First-principles data

r²SCAN predicts that Hf3Nb5Ru4 (I4/mmm) (+1% uniaxial strain along [001]) has a lattice constant a of 4.492 Å, a lattice constant c of 20.63 Å, a density of 11.20 g/cm³, a mean distance to the nearest neighbour of 2.794 Å, a shortest distance from Nb to its first shell of neighbours of 2.750 Å and a longest distance from Nb to its first shell of neighbours of 3.223 Å.
r2SCAN+D3(BJ) gives trigonal K₂ThI₆ (P-31m) a lattice constant a of 8.451 Å, a lattice constant c of 7.076 Å, a density of 4.066 g/cm³, a mean distance to the nearest neighbour of 3.175 Å and a mean distance from I to its 3 nearest neighbours of 3.352 Å.
HSE06 gives Cd3ZnTe3S (Pmm2) a lattice constant a of 4.409 Å, a lattice constant b of 8.996 Å, a lattice constant c of 6.235 Å, a density of 5.489 g/cm³, a mean distance to the nearest neighbour of 2.633 Å and a shortest distance from S to its first shell of neighbours of 2.503 Å.
PBEsol predicts that rhombohedral ordered Mg₀.₅Zn₀.₅O (R3m) (-1% isotropic strain within the (0001) plane) has a lattice constant a of 3.196 Å, a lattice constant c of 31.73 Å, a density of 4.318 g/cm³, a mean distance to the nearest neighbour of 1.963 Å, a shortest distance from Zn to its first shell of neighbours of 1.964 Å and a longest distance from Zn to its first shell of neighbours of 1.972 Å.
r²SCAN predicts that orthorhombic ordered PbSnS₀.₅Se₁.₅ (Pmm2) (ε_[010] = +1.5%, uniaxial) has a lattice constant a of 4.248 Å, a lattice constant b of 6.175 Å, a lattice constant c of 8.647 Å, a density of 6.741 g/cm³, a mean distance to the nearest neighbour of 2.908 Å and a shortest distance from Se to its first shell of neighbours of 2.922 Å.
r²SCAN predicts that orthorhombic BaCuSb (Cmcm) has a lattice constant a of 4.596 Å, a lattice constant b of 7.958 Å, a lattice constant c of 9.590 Å, a density of 6.110 g/cm³, a mean distance to the nearest neighbour of 2.960 Å and a mean distance from Ba to its 12 nearest neighbours of 3.576 Å.
r²SCAN predicts that orthorhombic Al₄NAs₃ (Amm2) (+3% isotropic strain within the (010) plane) has a lattice constant a of 3.897 Å, a lattice constant b of 7.488 Å, a lattice constant c of 10.98 Å, a density of 3.593 g/cm³, a mean distance to the nearest neighbour of 2.209 Å and a shortest distance from As to its first shell of neighbours of 2.366 Å.
r2SCAN+D3(BJ) gives hexagonal ordered In₀.₂₅Al₀.₇₅Se (P6₃mc) (P = 4.5 GPa) a lattice constant a of 3.713 Å, a lattice constant c of 31.27 Å, a density of 4.551 g/cm³, a mean distance to the nearest neighbour of 2.457 Å, a shortest distance from Al to its first shell of neighbours of 2.416 Å and a longest distance from Al to its first shell of neighbours of 2.606 Å.
r²SCAN predicts that trigonal ordered Sc₀.₂₅Ga₀.₂₅Al₀.₅N (P3m1) (ε_[0001] = -0.5%, uniaxial) has a lattice constant a of 3.221 Å, a lattice constant c of 10.35 Å, a density of 4.013 g/cm³, a mean distance to the nearest neighbour of 1.928 Å, a shortest distance from Sc to its first shell of neighbours of 2.010 Å and a longest distance from Sc to its first shell of neighbours of 2.154 Å.
HSE06 gives cubic CaMnCr₄Se₈ (F-43m) (ε_[111] = +0.5%, uniaxial) a lattice constant a of 10.90 Å, a density of 4.796 g/cm³, a mean distance to the nearest neighbour of 2.565 Å, a shortest distance from Ca to its first shell of neighbours of 2.707 Å, a longest distance from Ca to its first shell of neighbours of 2.708 Å and a mean transverse strain of -0.162 %.
PBEsol gives delafossite CuGaO2 (R-3m) a lattice constant a of 2.967 Å, a lattice constant c of 17.13 Å, a density of 6.304 g/cm³ and a mean distance to the nearest neighbour of 1.879 Å. Measurements on it find a = 2.98, c = 17.1 Å (delafossite) and a density of 6.034 g/cm³ (X-ray).
r²SCAN predicts that tetragonal MnCo₂Ga₃ (P4/mmm) (-2.4% isotropic strain within the (110) plane) has a lattice constant a of 2.779 Å, a lattice constant c of 9.292 Å, a density of 8.848 g/cm³, a mean distance to the nearest neighbour of 2.443 Å, a shortest distance from Mn to its first shell of neighbours of 2.584 Å and a longest distance from Mn to its first shell of neighbours of 2.779 Å.
r²SCAN predicts that trigonal InAl₂P₂Sb (P3m1) (+2.4% isotropic strain within the (0001) plane) has a lattice constant a of 4.197 Å, a lattice constant c of 10.12 Å, a density of 3.791 g/cm³, a mean distance to the nearest neighbour of 2.496 Å, a shortest distance from In to its first shell of neighbours of 2.552 Å and a longest distance from In to its first shell of neighbours of 2.715 Å.
r²SCAN gives tetragonal Fr₂MnI₂Cl₄ (I4/mmm) (+1% isotropic strain within the (001) plane) a lattice constant a of 8.209 Å, a lattice constant c of 9.221 Å, a density of 4.792 g/cm³, a mean distance to the nearest neighbour of 2.763 Å, a shortest distance from Mn to its first shell of neighbours of 2.266 Å and a longest distance from Mn to its first shell of neighbours of 2.266 Å.
r²SCAN gives white tin (Sn) (ε_[001] = -1%, uniaxial) a lattice constant a of 5.883 Å, a lattice constant c of 3.173 Å, a density of 7.179 g/cm³, a mean distance to the nearest neighbour of 3.047 Å, a shortest distance from Sn to its first shell of neighbours of 3.047 Å and a longest distance from Sn to its first shell of neighbours of 3.173 Å. When unstrained Sn (bct, I41/amd) is measured, a = 5.83, c = 3.18 Å (293 K). When unstrained Sn (white, tetragonal, I41/amd) is measured, the density is 7.31 g/cm³ (298 K).
r²SCAN gives tetragonal HgBe₄S₅ (I-4m2) a lattice constant a of 3.532 Å, a lattice constant c of 26.19 Å, a density of 4.034 g/cm³, a mean distance to the nearest neighbour of 2.161 Å, a shortest distance from Be to its first shell of neighbours of 2.108 Å and a longest distance from Be to its first shell of neighbours of 2.136 Å.
r²SCAN predicts that Cu3Au-type TiIr₃ (-1% isotropic strain within the (111) plane) has a lattice constant a of 3.831 Å, a density of 18.44 g/cm³, a mean distance to the nearest neighbour of 2.696 Å, a shortest distance from Ir to its first shell of neighbours of 2.696 Å, a longest distance from Ir to its first shell of neighbours of 2.722 Å and a strain normal to the (111) plane of 0.463 %. Measurements on unstrained TiIr3 (L1_2, Pm-3m) find a = 3.847 Å.
r²SCAN predicts that Mg3ZnO4 (C2/m) has a lattice constant a of 9.894 Å, a lattice constant b of 2.987 Å, a lattice constant c of 5.168 Å, a density of 4.468 g/cm³, a mean distance to the nearest neighbour of 2.103 Å and a β of the conventional cell of 100.1 °.
r²SCAN gives Ta2FeCoNi4 (Cmmm) a lattice constant a of 5.081 Å, a lattice constant b of 7.540 Å, a lattice constant c of 5.088 Å, a density of 12.12 g/cm³ and a mean distance to the nearest neighbour of 2.534 Å.
r²SCAN gives monoclinic B₄N₂AsP (Pm) a lattice constant a of 4.818 Å, a lattice constant b of 2.932 Å, a lattice constant c of 5.146 Å, a density of 4.046 g/cm³, a mean distance to the nearest neighbour of 1.694 Å and a β of the conventional cell of 90.02 °.
r²SCAN predicts that rhombohedral TaNb₂C₂ (R-3m) has a lattice constant a of 3.151 Å, a lattice constant c of 22.48 Å, a density of 10.07 g/cm³ and a mean distance to the nearest neighbour of 2.194 Å.
r2SCAN+D3(BJ) predicts that trigonal Sn₄TiS₄Se₆ (P3m1) (+0.75% isotropic strain within the (0001) plane) has a lattice constant a of 3.742 Å, a lattice constant c of 30.21 Å, a density of 5.099 g/cm³, a mean distance to the nearest neighbour of 2.618 Å, a shortest distance from Sn to its first shell of neighbours of 2.596 Å and a longest distance from Sn to its first shell of neighbours of 2.689 Å.
r²SCAN gives orthorhombic Ru₂CuPtO₈ (Immm) a lattice constant a of 6.231 Å, a lattice constant b of 6.273 Å, a lattice constant c of 6.384 Å, a density of 7.835 g/cm³, a mean distance to the nearest neighbour of 1.919 Å and a shortest distance from O to its first shell of neighbours of 1.870 Å.
r²SCAN predicts that tetragonal AlB₂N₂P (I-4m2) (ε_[001] = +1.5%, uniaxial) has a lattice constant a of 2.969 Å, a lattice constant c of 12.82 Å, a density of 3.161 g/cm³, a mean distance to the nearest neighbour of 1.777 Å, a shortest distance from B to its first shell of neighbours of 1.721 Å and a longest distance from B to its first shell of neighbours of 1.910 Å.
r²SCAN gives tetragonal VW₃ (P4/mmm) a lattice constant a of 4.413 Å, a lattice constant c of 3.126 Å, a density of 16.43 g/cm³ and a mean distance to the nearest neighbour of 2.704 Å.
r²SCAN predicts that rhombohedral Y₂Sc₃In₂N₇ (R3m) has a lattice constant a of 3.313 Å, a lattice constant c of 55.89 Å, a density of 6.005 g/cm³ and a mean distance to the nearest neighbour of 2.314 Å.
HSE06 predicts that rhombohedral Pb₄MgS₅ (R-3m) (P = 1 GPa) has a lattice constant a of 4.078 Å, a lattice constant c of 50.69 Å, a density of 6.915 g/cm³, a mean distance to the nearest neighbour of 2.872 Å, a shortest distance from Mg to its first shell of neighbours of 2.712 Å and a longest distance from Mg to its first shell of neighbours of 2.712 Å.
HSE06+D3 predicts that trigonal Li₂H₆PtO₆ (P-3) has a lattice constant a of 5.312 Å, a lattice constant c of 4.463 Å, a density of 4.735 g/cm³, a mean distance to the nearest neighbour of 1.181 Å and a mean distance from Li to its 6 nearest neighbours of 2.120 Å. Measurements on it find a = 5.341 Å.
HSE06 predicts that orthorhombic LiSb₃O₄Cl₂ (Amm2) (+2% isotropic strain within the (100) plane) has a lattice constant a of 5.268 Å, a lattice constant b of 5.397 Å, a lattice constant c of 12.06 Å, a density of 4.911 g/cm³, a mean distance to the nearest neighbour of 2.317 Å and a shortest distance from Li to its first shell of neighbours of 2.071 Å.
PBEsol gives tetragonal NiTeO (P4/nmm) a lattice constant a of 3.696 Å, a lattice constant c of 7.713 Å, a density of 6.376 g/cm³, a mean distance to the nearest neighbour of 2.109 Å and a mean distance from Ni to its 4 nearest neighbours of 1.915 Å.
r²SCAN gives orthorhombic Hg₂ZnSeTe₂ (Imm2) a lattice constant a of 4.414 Å, a lattice constant b of 4.452 Å, a lattice constant c of 18.91 Å, a density of 7.158 g/cm³, a mean distance to the nearest neighbour of 2.676 Å and a shortest distance from Se to its first shell of neighbours of 2.533 Å.
r²SCAN gives monoclinic K₂AcLaS₄ (P2/m) a lattice constant a of 7.555 Å, a lattice constant b of 4.361 Å, a lattice constant c of 7.759 Å, a density of 3.931 g/cm³, a mean distance to the nearest neighbour of 3.027 Å and a β of the conventional cell of 108.9 °.